[r2SCAN+U+rVV10] B2 Cu3 O6 in P-1, triclinic: largest atomic moment = 0.75 μB, magnetisation = 0.00 T, lead of parallel spins over the best other order = -12 meV per magnetic atom
[r2SCAN+rVV10] Fe2 Mn1 Nb1 Sn8 in P422, tetragonal: largest atomic moment = 3.66 μB, magnetisation = 0.34 T, size of the spin polarisation at Fermi level = 15 %, lead of parallel spins over the best other order = 14 meV per magnetic atom
[r²SCAN] Fe2 Ni1 Si1 Ti2 in Cmcm, orthorhombic: largest atomic moment = 2.06 μB, magnetisation = 0.32 T, size of the spin polarisation at Fermi level = 40 %
[r²SCAN] In4 Mo5 Nb7 O24 in Cm, monoclinic (remark: the magnetic order is undecided): largest atomic moment = 0.50 μB, magnetisation = 0.02 T, lead of parallel spins over the best other order = -3 meV per magnetic atom
[r²SCAN] Ca6Lu4CoNi15GaSi3 in P-1 (remark: the magnetic order is undecided): largest atomic moment = 1.11 μB, magnetisation = 0.02 T, size of the spin polarisation at Fermi level = 3 %, lead of parallel spins over the best other order = 1 meV per magnetic atom
[r²SCAN] B1 Fe1 Ni1 in P4/mbm, tetragonal: largest atomic moment = 2.37 μB, magnetisation = 1.17 T, size of the spin polarisation at Fermi level = 66 %, lead of parallel spins over the best other order = 15 meV per magnetic atom
[r²SCAN] Al3 O12 Pr3 V2 in Ia-3d, cubic (remark: 4f moments left out; the magnetic order is undecided): largest atomic moment = 1.55 μB, magnetisation = 0.19 T, lead of parallel spins over the best other order = 1 meV per magnetic atom
[HSE] Lu3TaV7SiO24 in P1: largest atomic moment = 0.73 μB, magnetisation = 0.00 T, lead of parallel spins over the best other order = -4 meV per magnetic atom
[r²SCAN] GdHf16Ta(CN2)9N18 in P3m1 (remark: the magnetic order is undecided): largest atomic moment = 6.83 μB, magnetisation = 0.10 T, lead of parallel spins over the best other order = 0.0 meV per magnetic atom
[r2SCAN+U] O8 Ti4 V1 in P1, triclinic: largest atomic moment = 1.87 μB, magnetisation = 0.00 T, lead of parallel spins over the best other order = -13 meV per magnetic atom
[r²SCAN] Al3 Mo1 Zr2 in R-3m, rhombohedral (remark: the magnetic order is undecided): largest atomic moment = 0.12 μB, magnetisation = 0.04 T, size of the spin polarisation at Fermi level = 9 %, lead of parallel spins over the best other order = 1 meV per magnetic atom
[r²SCAN] Ca1 Co2 Dy1 Si2 in P4/nmm, tetragonal (remark: 4f moments left out): largest atomic moment = 0.96 μB, magnetisation = 0.00 T, size of the spin polarisation at Fermi level = 0.00 %, lead of parallel spins over the best other order = -21 meV per magnetic atom
[r²SCAN] Fe3 Ge3 Mn2 in P6_3/mmc, hexagonal (remark: the magnetic order is undecided): largest atomic moment = 3.46 μB, magnetisation = 1.47 T, size of the spin polarisation at Fermi level = 43 %, lead of parallel spins over the best other order = 0.0 meV per magnetic atom
[r²SCAN] Au3 Sn4 U3 in I-43d, cubic: largest atomic moment = 2.52 μB, magnetisation = 0.00 T, size of the spin polarisation at Fermi level = 0.00 %, lead of parallel spins over the best other order = -51 meV per magnetic atom
[r²SCAN] As24 Co6 Cr1 Ir1 in P-1, triclinic (remark: the magnetic order is undecided): largest atomic moment = 2.59 μB, magnetisation = 0.00 T, size of the spin polarisation at Fermi level = 0.00 %, lead of parallel spins over the best other order = -3 meV per magnetic atom
[OFR2] MnRuAl2 in Fm-3m: largest atomic moment = 2.78 μB, magnetisation = 0.00 T, size of the spin polarisation at Fermi level = 0.00 %, lead of parallel spins over the best other order = -33 meV per magnetic atom
[r²SCAN] Si1 Ti2 in P6_3/mmc, hexagonal (remark: the magnetic order is undecided): largest atomic moment = 0.27 μB, magnetisation = 0.00 T, size of the spin polarisation at Fermi level = 0.00 %, lead of parallel spins over the best other order = -2 meV per magnetic atom
[r²SCAN] Fe5Al3 in Im-3m: largest atomic moment = 2.75 μB, magnetisation = 1.41 T, size of the spin polarisation at Fermi level = 50 %, lead of parallel spins over the best other order = 22 meV per magnetic atom
[r²SCAN] Sb1 Se1 U1 in P4/nmm, tetragonal (remark: the magnetic order is undecided): largest atomic moment = 2.60 μB, magnetisation = 0.41 T, size of the spin polarisation at Fermi level = 62 %, lead of parallel spins over the best other order = 3 meV per magnetic atom [measured: ordered moment = 1.5 μB (ZrSiS type, for U), saturation moment per atom = 0.56 μB (5 K, spontaneous moment from easy-axis magnetisation)]
[r²SCAN] Ge3 Lu5 in I4/mcm, tetragonal: largest atomic moment = 0.05 μB, magnetisation = 0.04 T, size of the spin polarisation at Fermi level = 31 %
[r2SCAN+rVV10] Co2 Mn1 Nb2 Ni1 O9 in P-3, trigonal: largest atomic moment = 3.96 μB, magnetisation = 0.00 T, lead of parallel spins over the best other order = -35 meV per magnetic atom
[r²SCAN] Sr2CuRuO6 in P4/mbm: largest atomic moment = 1.42 μB, magnetisation = 0.00 T, size of the spin polarisation at Fermi level = 0.00 %, lead of parallel spins over the best other order = -24.3 meV per magnetic atom
[r²SCAN] Cd1 Co2 Pt3 in P4/mmm, tetragonal (remark: the magnetic order is undecided): largest atomic moment = 2.24 μB, magnetisation = 0.00 T, size of the spin polarisation at Fermi level = 0.00 %, lead of parallel spins over the best other order = -4 meV per magnetic atom
[r²SCAN] Al1 Gd3 Mg1 N2 O10 Si3 in I4_1/a, tetragonal (remark: the magnetic order is undecided): largest atomic moment = 6.87 μB, magnetisation = 0.00 T, lead of parallel spins over the best other order = -1 meV per magnetic atom
[r2SCAN+U] Ba2CeN2 in R-3m: largest atomic moment = 0.83 μB, magnetisation = 0.00 T, size of the spin polarisation at Fermi level = 0.00 %, lead of parallel spins over the best other order = -26 meV per magnetic atom
[r²SCAN] NaNi2Te3 in P63/mmc: largest atomic moment = 0.65 μB, magnetisation = 0.00 T, size of the spin polarisation at Fermi level = 0.00 %, lead of parallel spins over the best other order = -21.1 meV per magnetic atom
[r²SCAN] Ca1 Gd1 Lu1 O4 in Pnma, orthorhombic (remark: the magnetic order is undecided): largest atomic moment = 6.88 μB, magnetisation = 0.87 T, lead of parallel spins over the best other order = 0.0 meV per magnetic atom
[r²SCAN] Co2 Fe1 Ti1 in Fm-3m, cubic: largest atomic moment = 3.17 μB, magnetisation = 1.35 T, size of the spin polarisation at Fermi level = 56 %, lead of parallel spins over the best other order = 168 meV per magnetic atom
[r²SCAN] KGdRu3GeSi2 in P4/nmm (remark: the magnetic order is undecided): largest atomic moment = 7.06 μB, magnetisation = 0.47 T, size of the spin polarisation at Fermi level = 19 %, lead of parallel spins over the best other order = 2.3 meV per magnetic atom
[r²SCAN] Be5 Hf3 Mn1 in P-62m, hexagonal: largest atomic moment = 3.37 μB, magnetisation = 0.00 T, size of the spin polarisation at Fermi level = 0.00 %, lead of parallel spins over the best other order = -42 meV per magnetic atom
[r²SCAN] fcc elemental iron in Fm-3m, cubic: largest atomic moment = 2.94 μB, magnetisation = 2.71 T, size of the spin polarisation at Fermi level = 65 %, lead of parallel spins over the best other order = 288 meV per magnetic atom [measured: ordered moment = 0.7 μB (γ (fcc), for Fe, approximate, metastable γ-Fe at low temperature); Fe (fcc, Fm-3m): saturation moment per atom = 2.5 μB (film, metastable fcc, epitaxial, high-spin, lattice constant 3.65 A)]
[r²SCAN] Gd1 Nb1 O48 Sn22 in Cmm2, orthorhombic (remark: the magnetic order is undecided): largest atomic moment = 6.81 μB, magnetisation = 0.09 T, lead of parallel spins over the best other order = 0.0 meV per magnetic atom